Computed values

PBEsol gives BaNi2GeAs in Cm a ρ of 6.835 g/cm³ and a mean nearest-neighbor separation of 2.518 Å. LDA gives hexagonal BaHfS3 in P63/mmc, hexagonal a cell volume per atom of 23.5 Å3/atom. r²SCAN gives monoclinic HfZr3N4 in C2/m, monoclinic (ε_[100] = -2%, uniaxial) a maximum first-shell bond length around zirconium of 2.311 Å and a mean transverse strain ε_trans of 0.589 %. WC predicts that tetragonal LiScRu2O6 in I-42m, tetragonal has an enthalpy of formation of -1.73 eV per atom. HSE06 predicts that monoclinic Rb2K3Cl5 in C2/m, monoclinic ((010) biaxial strain, ε = +2.4%) has a theoretical lowest direct band-gap energy E_dir of 6.358 eV. TPSS gives rhombohedral ZnHfO3 in R3c, rhombohedral an enthalpy of formation of -2.68 eV per atom. PBEsol gives tetragonal Ag3CuNi2Sn2 in P-4m2, tetragonal ((001) biaxial strain, ε = +0.8%) a cell volume per atom of 15.4 Å3/atom. r²SCAN gives defect chalcopyrite CdGa2Se4 in I-4 an electron effective mass of 0.17 m0. As measured, CdGa2Se4 (I-4) has an electron mass of 0.14 m_e (single crystal, 13 K, analysis of measured exciton spectra). PBE gives trigonal ZnSiN2 in P3m1, trigonal ((0001) biaxial strain, ε = +2.4%) a cell volume per atom of 11.2 Å3/atom. PBE0@PBE predicts that rhombohedral Ge3Si in R3m, rhombohedral ((0001) biaxial strain, ε = -1.5%) has a theoretical bandgap energy of 1.42 eV. optB86b-vdW gives tetragonal HfZr2N3 in I4/mmm, tetragonal ((100) biaxial strain, ε = +2%) an E_strain of 14.32 meV/atom and a mean in-plane stress σ_∥ (positive = tensile) of 9.581 GPa. HSE06@PBE predicts that tetragonal Li2PdH4 in I4/mmm, tetragonal has a theoretical bandgap energy of 2.31 eV. PBE+D3(BJ) predicts that trigonal Ga8Te2Se5S in P3m1, trigonal (ε_[11-20] = -1.5%, uniaxial) has a mean transverse strain ε_trans of 0.334 %. PBEsol gives cubic Ba2AlNbO6 in Fm-3m, cubic a theoretical bandgap energy of 3.07 eV. HSE06@PBE predicts that trigonal CdHgZn6S8 in P3m1, trigonal (applied [11-20]–[1-100] shear of +4.5%) has a theoretical lowest direct band-gap energy E_dir of 1.757 eV. r²SCAN gives hexagonal Li3P in P63/mmc, hexagonal ((0001) biaxial strain, ε = +3%) a frequency of the lowest Γ-point optical mode (negative values denote imaginary frequencies) of 123.5 cm^-1. PBE+D3(BJ) predicts that hexagonal HfReS2Se2 in P-6m2, hexagonal has a ρ of 7.896 g/cm³, a mean nearest-neighbor separation of 2.531 Å, a lattice parameter along the a axis of 3.424 Å, a unit cell dimension c of 12.15 Å and an average distance from the Hf site to its 6 nearest neighbors of 2.635 Å. PBEsol predicts that tetragonal Sr4MgHf3O10 in I-4m2, tetragonal has a theoretical bandgap energy of 0.00 eV. PBEsol predicts that rhombohedral TiVC2 in R-3m, rhombohedral has an average DOS within approximately ±0.2 eV of the Fermi level of 0.419 states/eV per atom and a mean carrier speed at the Fermi energy of 4.056 10⁵ m/s. PBE+D3(BJ) gives trigonal In2Ga2SSe3 in P3m1, trigonal ((0001) biaxial strain, ε = +2.4%) (remark: doubtful: the gap is so narrow that the bands may be inverted) a directionally averaged hole effective mass (harmonic mean) of 0.282 m0. PET-MAD-S 1.6+D3(BJ) (machine-learned potential) gives tetragonal Cs2BrI in P4/mmm, tetragonal a bulk modulus B_0 of 14 GPa. PBE+D3(BJ) predicts that tetragonal LiSb2NbO6 in P4mm, tetragonal has an enthalpy of formation of -1.74 eV per atom. PET-OMAD-S (machine-learned potential) predicts that TaNbP2 in Pmm2 (Pmm2 order with 12% unlike pairs) has a cell volume per atom of 15.5 Å3/atom. PBE predicts that γ-CuBr in F-43m, cubic ((111) biaxial strain, ε = +1%) has a lattice parameter along the a axis of 5.742 Å, a ρ of 5.035 g/cm³, a mean nearest-neighbor separation of 2.486 Å, a minimum first-shell coordination distance d_min of Cu of 2.486 Å and a maximum first-shell bond length around copper of 2.488 Å. Experimentally, unstrained CuBr (sphalerite, F-43m) has a = 5.691 Å (298 K) and a density of 5.06 g/cm³.